Calculated properties

Crystal & Space group & Method & Remark & Result & observed \\
\hline
monoclinic KMnFeO4 & Pc & r2SCAN+U & the magnetic order is undecided & largest atomic magnetic moment 3.96 μB; volume magnetization μ0M 0.24 T; ferromagnetic stabilization energy relative to the lowest competing magnetic order -28 meV per magnetic atom & - \\
NaMn2O4 & Cmcm & r2SCAN+U & - & largest atomic magnetic moment 2.99 μB; volume magnetization μ0M 0.00 T; absolute DOS spin polarization at EF 0.0 %; ferromagnetic stabilization energy relative to the lowest competing magnetic order -10 meV per magnetic atom & - \\
GdO(OH) & R-3m & r2SCAN+rVV10 & - & largest atomic magnetic moment 6.84 μB; volume magnetization μ0M 0.00 T; ferromagnetic stabilization energy relative to the lowest competing magnetic order -4 meV per magnetic atom & - \\
monoclinic CoMn2ReO6 & P2_1/c & r2SCAN+U & - & largest atomic magnetic moment 4.14 μB; volume magnetization μ0M 0.00 T; ferromagnetic stabilization energy relative to the lowest competing magnetic order -17 meV per magnetic atom & - \\
trigonal RuRh3Pd6 & P3m1 & DFT (PBE) & - & largest atomic magnetic moment 0.22 μB; volume magnetization μ0M 0.00 T; absolute DOS spin polarization at EF 0.0 %; ferromagnetic stabilization energy relative to the lowest competing magnetic order 0.0 meV per magnetic atom & - \\
CsRuF3 & P4/mmm & r2SCAN meta-GGA & - & largest atomic magnetic moment 2.75 μB; volume magnetization μ0M 0.00 T; ferromagnetic stabilization energy relative to the lowest competing magnetic order -209 meV per magnetic atom & - \\
hexagonal PaNiSi & P-6m2 & r2SCAN meta-GGA & - & largest atomic magnetic moment 0.36 μB; volume magnetization μ0M 0.14 T; absolute DOS spin polarization at EF 23 %; ferromagnetic stabilization energy relative to the lowest competing magnetic order 8 meV per magnetic atom & - \\
MnPdZn & I4mm & r2SCAN meta-GGA & - & largest atomic magnetic moment 4.00 μB; volume magnetization μ0M 1.11 T; absolute DOS spin polarization at EF 3 %; ferromagnetic stabilization energy relative to the lowest competing magnetic order 67.2 meV per magnetic atom & - \\
monoclinic Mn6FePtGe & Pm & r2SCAN meta-GGA & - & largest atomic magnetic moment 3.85 μB; volume magnetization μ0M 0.35 T; absolute DOS spin polarization at EF 8 %; ferromagnetic stabilization energy relative to the lowest competing magnetic order -165.8 meV per magnetic atom & - \\
tetragonal La3Si2 & P4/mbm & r2SCAN meta-GGA & - & largest atomic magnetic moment 0.12 μB; volume magnetization μ0M 0.06 T; absolute DOS spin polarization at EF 33 %; ferromagnetic stabilization energy relative to the lowest competing magnetic order 4 meV per magnetic atom & - \\
tetragonal RbReN3Cl5 & I4/mmm & r2SCAN+rVV10 & the magnetic order is undecided & largest atomic magnetic moment 0.90 μB; volume magnetization μ0M 0.00 T & - \\
LiMnO2 & P21/c & r2SCAN+U & - & largest atomic magnetic moment 3.31 μB; volume magnetization μ0M 0.00 T; ferromagnetic stabilization energy relative to the lowest competing magnetic order -22.3 meV per magnetic atom & LiMnO2 (Pmmn): ordered moment 3.69 μB (for Mn, at 11 K, by neutron diffraction, on a powder) \\
monoclinic CrTi2S4 & C2/m & r2SCAN meta-GGA & - & largest atomic magnetic moment 3.11 μB; volume magnetization μ0M 0.00 T; absolute DOS spin polarization at EF 0.0 %; ferromagnetic stabilization energy relative to the lowest competing magnetic order -41 meV per magnetic atom & - \\
MnOF & P41212 & r2SCAN+U & - & largest atomic magnetic moment 3.41 μB; volume magnetization μ0M 1.44 T; ferromagnetic stabilization energy relative to the lowest competing magnetic order 11 meV per magnetic atom & - \\
orthorhombic Na2PuF6 & Immm & r2SCAN meta-GGA & the magnetic order is undecided & largest atomic magnetic moment 3.53 μB; volume magnetization μ0M 0.38 T; ferromagnetic stabilization energy relative to the lowest competing magnetic order 0.0 meV per magnetic atom & - \\
cubic Sr4Cu3IrO12 & Im-3m & r2SCAN meta-GGA & - & largest atomic magnetic moment 1.10 μB; volume magnetization μ0M 0.00 T; absolute DOS spin polarization at EF 0.0 %; ferromagnetic stabilization energy relative to the lowest competing magnetic order -11 meV per magnetic atom & - \\